crystal & symmetry & system & theory & remark & magnetic moment per atom [Bohr magnetons per atom] & experiment \\
\hline
orthorhombic MnPRh & #62 & - & rMS-RPBEl & - & 1.04 & MnPRh (P-62m): saturation moment per atom = 1 μB (4.2 K, magnetization) \\
orthorhombic FeLuO3 (100) surface & #62 & film thickness 8.3 Å & HSE06 & - & 1.00 & - \\
CoPt4 & - & (10-11) film, about 7 Å thick ({733} on the underlying cubic axes), with Pd for the outermost Pt & PBEsol & - & 0.54 & - \\
PuOs2Si2 & I4/mmm & - & HSE06 & - & 0.98 & - \\
orthorhombic FeNi2 (001) surface & #63 & film thickness 3.5 Å & HSE06 & doubtful: the cells may be in different spin or electronic states, so their differences needn't come from the stated change & 1.69 & - \\
tetragonal CaCoGe2Pd & #119 & - & PBEsol & - & 0.15 & - \\
Bi3Mn2 & - & slab cut parallel to the (0001) plane, ~9 Å thick, outermost Mn replaced by Cr & HSE06 & - & 1.51 & - \\
Ni4Cu & C2/m & - & HSE06 & doubtful: the cell isn't fully relaxed & 0.72 & - \\
orthorhombic CrIr2Rh (010) surface & #40 & film thickness 9.3 Å & MS-B86bl & - & 0.42 & - \\
tetragonal CrRaS2 & #129 & - & HSE06 & - & 1.00 & - \\
tetragonal Ba2FeO6Sr & #87 & - & PBEsol & - & 0.40 & - \\
Ta6Ru5Rh & - & (100) film, about 12 Å thick ({110} on the underlying tetragonal axes), with Fe for the outermost Ru & HSE03 & - & 0.26 & - \\
SrZn2 & - & (10-11) film, about 14 Å thick, with Eu for the outermost Sr & HISS & - & 1.11 & - \\
CrIr2 & P-62m & (10-10) surface, 18.5 Å film & r²SCAN & - & 0.41 & - \\
tetragonal MnSbTi (100) surface & #129 & film thickness 10.2 Å & BLYP & doubtful & 0.15 & - \\
L12 CrPt3 (311) surface & - & film thickness 5.8 Å & HSE06 & - & 0.84 & - \\
cubic Ni4O8SiSn & #216 & - & PBEsol & - & 0.57 & - \\
Co2Pt5Ni3 & C2/m & (100) surface, 16.3 Å film & PBEsol & - & 0.79 & - \\
Co2NiAl3 & P3m1 & - & HISS & - & 0.56 & - \\
Mn2Co3Ge & P-3m1 & - & HSE06 & - & 1.82 & - \\
tetragonal InNp2Rh2 (100) surface & #127 & film thickness 3.7 Å & HSE06 & - & 1.70 & - \\
EuCrO4 & I41/amd & - & SOGGA & - & 1.17 & - \\
tetragonal Co3Ir4Ru (110) surface & #123 & film thickness 7.5 Å & PBEsol & - & 0.51 & - \\
trigonal Br6CsMnY (11-20) surface & #149 & film thickness 7.0 Å & PBEsol & - & 0.56 & - \\